Computed values

| formula | symmetry | system | functional | remark | result | experiment |
|---|---|---|---|---|---|---|
| ordered Sr0.5Ca0.5O | P4/mmm, no. 123 | - | AM05 | - | calculated widest gap near the Fermi level 3.267 eV; calculated gap between filled and empty levels 3.267 eV | - |
| Nb2O5 (niobium pentoxide) | C2/m, no. 12 | - | LC-ωPBE | - | calculated widest gap near the Fermi level 9.599 eV; calculated gap between filled and empty levels 9.599 eV | Nb2O5 (amorphous): band gap = 3.4 eV |
| scheelite-type yttrium orthovanadate | I41/a, no. 88 | - | LAK | - | calculated widest gap near the Fermi level 3.335 eV; calculated gap between filled and empty levels 3.335 eV | YVO4 (I41/amd): band gap = 3.8 eV |
| chalcopyrite CuBSe2 | - | - | hybrid DFT (HSE06) | - | calculated widest gap near the Fermi level 2.395 eV; calculated gap between filled and empty levels 2.395 eV | - |
| defect chalcopyrite Al2HgS4 | - | neutral missing S atom, calculated in a cell of 35 atoms | HSE12s | - | calculated widest gap near the Fermi level 2.839 eV; calculated gap between filled and empty levels 2.839 eV | - |
| RuSeTe | P213, no. 198 | neutral missing Te atom, calculated in a cell of 24 atoms | hybrid DFT (HSE06) | - | calculated widest gap near the Fermi level 0.812 eV; calculated gap between filled and empty levels 0.812 eV | - |
| CdZn3SnO6 | R3m | neutral Sn-on-Zn antisite (site 2 of 3), 33-atom cell | ωB97X | - | calculated widest gap near the Fermi level 4.818 eV; calculated gap between filled and empty levels 4.818 eV | - |
| Al3Ga5P2As6 | Pm, no. 6 | Ge-on-Ga substitution (site 5 of 5), sublattice concentration 1/10 | hybrid DFT (HSE06) | - | calculated widest gap near the Fermi level 0.740 eV; calculated gap between filled and empty levels 0.000 eV | - |
| MoSCl3 | P-1 | - | HSE06+D3(BJ) | - | calculated widest gap near the Fermi level 2.400 eV; calculated gap between filled and empty levels 2.400 eV; largest spin moment on one atom 0.786 μB | - |
| LiScPtGe | F-43m | Ga substituting for Ge, 1 in 8 | r2SCAN+D3(BJ) | - | calculated widest gap near the Fermi level 1.238 eV; calculated gap between filled and empty levels 0.000 eV | - |
| lithium copper indium selenide LiCuIn2Se4 | I-42m, no. 121 | Sn-on-In substitution, sublattice concentration 1/8 | hybrid DFT (HSE06) | - | calculated widest gap near the Fermi level 0.773 eV; calculated gap between filled and empty levels 0.000 eV | undoped LiCuIn2Se4 (alloy, I-42d): band gap = 1.5 eV |
| barium calcium aluminum phosphide Ba2CaAl2P4 | P-1, no. 2 | Sc-on-Ca substitution, sublattice concentration 1/4 | hybrid DFT (HSE06) | - | calculated widest gap near the Fermi level 0.781 eV; calculated gap between filled and empty levels 0.000 eV | - |
| silver gold sulfide Ag3AuS2 | C2/c, no. 15 | neutral missing Ag atom (12-fold site), calculated in a cell of 24 atoms | DFT-LDA | - | calculated widest gap near the Fermi level 0.777 eV; calculated gap between filled and empty levels 0.000 eV | - |
| indium cadmium gallium fluoride InCdGaF6 | P312, no. 149 | - | hybrid DFT (HSE06) | - | calculated widest gap near the Fermi level 3.694 eV; calculated gap between filled and empty levels 3.694 eV | - |
| thallium tantalum fluoride TlTaF6 | Fm-3m, no. 225 | - | hybrid DFT (HSE06) | - | calculated widest gap near the Fermi level 6.248 eV; calculated gap between filled and empty levels 6.248 eV | - |
| HCrO2 | Pc, no. 7 | Ni-on-Cr substitution, sublattice concentration 1/12 | RS-DDH | doubtful: the moment doesn't fit the electron count, so bands are partly filled on this k-mesh | calculated widest gap near the Fermi level 3.122 eV; calculated gap between filled and empty levels 0.000 eV; net spin moment of the cell 1 μB; largest spin moment on one atom 2.846 μB | HCrO2 (phase not stated): optical gap = 3.0 eV (n-type inner layer of passive film on Cr, pH 8.5 buffer, photocurrent spectroscopy) |